Computed values

MACE-MPA-0 (machine-learned potential) predicts that CaMg4Pd2 (space group P42/mnm) has a cell volume per atom of 21.5 Å³ per atom.

r2SCAN gives Hf4InC2Te (space group Amm2) a cell volume per atom of 17.5 Å³ per atom.

r2SCAN gives Ga2AlN2P (space group Imm2, no. 44) a cell volume per atom of 13.7 Å³ per atom.

HSE06 gives caesium auride oxide (space group P6_3/mmc, no. 194) a cell volume per atom of 40.6 Å³ per atom. In the lab, it shows a volume of 37.49 Å³/atom (diffraction).

PET-OMat-S (machine-learned potential) predicts that CdZn4Se2Te3 (space group R3m) has a cell volume per atom of 28.4 Å³ per atom.

PBEsol predicts that SrMgGe3 (space group Cmcm) has a cell volume per atom of 22.9 Å³ per atom.

PBEsol gives Ta2NbMo13 (space group P4/mmm, no. 123) a cell volume per atom of 15.7 Å³ per atom.

HSE06 gives Ba2SrPb2Nb4O15 (space group P3m1) a cell volume per atom of 13.8 Å³ per atom.

r2SCAN predicts that Cu2Sn3 (space group P63/mmc) has a cell volume per atom of 20.7 Å³ per atom.

PBEsol gives BaTaNb3O6 (space group I4/mmm, no. 139) a cell volume per atom of 12.9 Å³ per atom.

PBEsol predicts that Sn2SO3 (space group R-3m) has a cell volume per atom of 16.5 Å³ per atom.

PBEsol predicts that TaIr5 (space group Cmmm, no. 65) has a cell volume per atom of 14.5 Å³ per atom.

N12 predicts that BaSr3O3 (space group R3m, no. 160) has a cell volume per atom of 27.1 Å³ per atom.

MACE-MPA-0 (machine-learned potential) predicts that RhCo2Al3 (space group P4/mmm, no. 123) has a cell volume per atom of 12.3 Å³ per atom.

PBEsol gives Zn2PBr (space group I-42d, no. 122) a cell volume per atom of 22.9 Å³ per atom.

PBEsol gives CdZn4S3Te2 (space group Imm2, no. 44) a cell volume per atom of 23.5 Å³ per atom.